Simulation summary

HSEsol predicts that TiCr5 [C2/m] (-2.4% biaxial strain in the (010) plane) has a density of states within about 0.2 eV of the Fermi level of 0.456 states/eV per atom, an energy relative to the unstrained cell of 15.60 meV/atom and a mean in-plane stress, positive in tension of -9.258 GPa. rMS-RPBEl gives cubic tantalum hemicarbide [Fd-3m] a volume of 14 Å³/atom. As measured, Ta2C (P-3m1) has a volume of 13.77 Å³/atom (293 K, diffraction). r2SCAN0 predicts that InScGe2O7 [C2] (on the lattice of YScGe2O7) has a computed smallest direct gap of 5.626 eV. vdW-DF-cx gives tetragonal CuPt2Sc [I4/mmm] a density of states within about 0.2 eV of the Fermi level of 0.340 states/eV per atom and a mean Fermi velocity of 6.250 10⁵ m/s. PBEsol gives tetragonal lanthanum vanadate [I41/amd] a bulk modulus of 116 GPa. In the lab, LaVO4 (I41/amd) shows a bulk modulus of 93 GPa (nanostructure, high-pressure XRD). HSE06 predicts that Zn2Ga3AlO8 [R-3m] has a computed smallest direct gap of 4.881 eV. optB86b-vdW gives tetragonal CsFrAt2 [P4/mmm] a formation energy of -1.6 eV/atom. r2SCAN predicts that tetragonal Ga3Y6Mg2Si [I4mm] ((001) biaxial strain, ε = -0.8%) has a lowest optical phonon at the zone centre (negative if imaginary) of 76.40 cm⁻¹. r2SCAN+rVV10 gives rhombohedral CGe2Si2 [R3m] a formation energy of 0.4 eV/atom. r2SCAN predicts that Mg2ZrIn [P4/mmm] has a formation energy of -0.1 eV/atom. PBEsol predicts that tetragonal MgK2GeO4 [I-4] has a formation energy of -2.1 eV/atom. r2SCAN gives trigonal Zn5MgO6 [P31m] a lowest optical phonon at the zone centre (negative if imaginary) of 100.2 cm⁻¹, a mean lattice thermal conductivity at 300 K of 29.91 W/(m K), a lattice thermal conductivity across the c axis at 300 K of 28.45 W/(m K), a lattice thermal conductivity along the c axis at 300 K of 32.85 W/(m K) and a mean lattice thermal conductivity at 300 K with a single isotope of each element of 32.33 W/(m K).